DFT results

At the r2SCAN level, Fe₂CdSrO₆ (R32) shows a maximum on-site magnetic moment of 3.33 μ_B, a μ_0M_s of 0.00 T, a magnitude of the spin polarization at the Fermi level of 0.00 % and a lowest energy among non-FM spin configurations, referenced to FM of -13 meV per magnetic atom.
At the r²SCAN+rVV10 level, Rb₅S₃F (P4/ncc) shows a mean atomic volume of 30 Å3/atom.
According to r²SCAN+U, BaNi2TiO6 (P1) has a computed minimum direct band gap of 0.18 eV.
In experiments on Ti3O5 (Cmcm), the volume is 10.77 Å³/atom (diffraction). At the HSE06 level, Ti3O5 (Cmcm) shows a mean atomic volume of 12 Å3/atom.
According to r²SCAN+rVV10, niobium monoselenide (NbSe) (P2₁/m) (nonmagnetic calculation) has a mean atomic volume of 20 Å3/atom.
According to r2SCAN, TaAl₂O₅ (P1) has a mean atomic volume of 10 Å3/atom.
According to r2SCAN, Ba₅GeN₂ (Pnma) has an E_form of -0.6 eV/atom.
According to r²SCAN+rVV10, Nb₂TaMnS₆ (P6₃22) has a mean atomic volume of 18 Å3/atom.
According to r²SCAN+U, MnCsIO₆ (P2₁/m) has a bulk modulus K of 101 GPa.
According to r2SCAN, the (310) V₂SiS₄ surface (Fd3̄m) has an E_surf of 0.9 J/m^2.
According to r²SCANh, Re₄La₂SrO₁₂ (Pm) has a ρ of 8.88 g/cc and a signed distance to the hull of all other phases (positive above) of 95 meV/atom.
According to r2SCAN, RuSiO₄ (P1) has a mean atomic volume of 11 Å3/atom.
At the HSE06 level, ordered Sc₀.₈Ga₀.₂N (I4/m) shows a computed minimum direct band gap of 2.44 eV and a bandgap calculated with spin–orbit coupling (SOC) of 1.60 eV.
According to r²SCAN+rVV10, Cu₃WAs₄ (P2/m) has an E_form of 0.0 eV/atom.
At the PBEsol+DMFT at 600 K with a fixed double counting level, Mg₁₃RhC₁₄N₂₈ (P3̄m1) (double counting: fixed, bands: pbesol, kelvin: 600) shows a magnetic-ion PDOS normalized to the total DOS at the poorer DMFT gap edge (0 when the gap is absent or determined by a wide band) of 0.00 %.
At the r2SCAN level, CdIrFe₃ (C2/m) shows a ρ of 10.72 g/cc, a signed distance to the hull of all other phases (positive above) of 33 meV/atom, a crystal binding energy relative to isolated atoms of 4.54 eV/atom and an electronic density of states at the Fermi level N(EF) of 0.37 per eV per atom.
In the lab, CrFeNiO4 (Fd-3m) shows a saturation moment per atom of 0.11 μB (per formula unit, saturation at 0 K, magnetization). At the r2SCAN level, CrFeNiO₄ (Imma) shows a net magnetization of 0.0 μB/atom.
At the diffusion Monte Carlo on cohesion (with LDA's fixed nodes) level, magnesium orthotellurate (Mg₃TeO₆) (R3) shows an atomisation energy per atom calculated with diffusion QMC of 4.59 eV/atom.
At the r2SCAN level, Al₂Cu₂O₅ (C2/c) shows a maximum on-site magnetic moment of 0.60 μ_B, a μ_0M_s of 0.00 T and a lowest energy among non-FM spin configurations, referenced to FM of -40 meV per magnetic atom.
At the HSE06 level, RbLiN₂O₆ (P4̄2₁m) shows a computed minimum direct band gap of 5.43 eV.
According to PBEsol+DMFT at 600 K with a fixed double counting, AlGa₂Ru₄Cr (R3̄m) has a magnetic-ion PDOS normalized to the total DOS at the poorer DMFT gap edge (0 when the gap is absent or determined by a wide band) of 0.00 %.
According to r2SCAN, TcMn4OsZn2C (Pmmm) has a ρ of 9.30 g/cc, a signed distance to the hull of all other phases (positive above) of 93 meV/atom, a crystal binding energy relative to isolated atoms of 4.22 eV/atom and an electronic density of states at the Fermi level N(EF) of 0.49 per eV per atom.
Measurements on ZnO (P63mc) find a volume of 11.90 Å³/atom (298 K, diffraction). According to r2SCAN, zinc oxide (ZnO) (P6₃/mmc) has a mean atomic volume of 10 Å3/atom.
At the linear response in PBEsol level, CoPd2Te2 (C2) shows an electron-phonon coupling strength of 0.39.